First-principles data

Cd2Hg2SeTe3 [#6] / SevenNet-0 (machine-learned potential) / mean atomic volume 35.2 Å³/atom
titanium dioxide-II, +3% biaxial strain in the (010) plane / DFT (PBE) (remark: doubtful) / electron effective mass m* 1.88 m₀; vs experiment: unstrained TiO2 (anatase, I41/amd): electron mass 1 m_e (smallest effective mass, slightly oxygen-deficient)
YFe2B2 [I4/mmm], -4.5% biaxial strain in the (100) plane / r2SCAN meta-GGA / magnetization M 0.38 μB per atom
AuAg2In [#156] / DFT (PBE) / a-axis length 3.086 angstrom / lattice constant c 9.429 angstrom / calculated density 11.26 g/cm³ / average nearest-neighbor distance 2.922 angstrom / shortest In–X distance (X in the first shell) 2.981 angstrom / longest center-to-vertex distance in the In coordination polyhedron 3.086 angstrom
carbon dioxide [#5] / DFT (PBEsol) / a-axis length 6.047 angstrom / lattice parameter b 9.978 angstrom / lattice constant c 4.000 angstrom / calculated density 2.658 g/cm³ / average nearest-neighbor distance 1.386 angstrom / conventional unit cell angle β 114.3 deg; vs experiment: CO2 (solid, Pa-3): density 1.565 g/cm³ (193 K)
Cd3ZnSe4 [#156], -1.5% biaxial strain in the (0001) plane / PBE+D3(BJ) / m_h* (harmonic average over directions) 0.202 m₀
WMoSe4 [#187] / rev-vdW-DF2 / calculated band gap E_g 0.86 eV; vs experiment: Mo0.5W0.5Se2 (monolayer, P63/mmc): optical gap 1.57 eV (monolayer, 300 K, photoluminescence)
Ge2Ga2Te5 [#164], +2.4% biaxial strain in the (0001) plane, other dimensions held / r2SCAN+rVV10 / average in-plane stress (tensile positive) 2.402 GPa
LaLuAl2O6 [#44] / revTPSS / enthalpy of formation -3.37 eV per atom
Al5PAs4 [#82], -1.5% biaxial strain in the (001) plane / DFT (PBE) / mean atomic volume 22.7 Å³/atom
AlLuO3 [#156] / DFT (PBEsol) / static ε_r 12.0; vs experiment: AlLuO3 (hexagonal): static permittivity 10 (film, accumulation capacitance)
InAuSb2 [#115] / DFT (PBE) / calculated band gap E_g 0.00 eV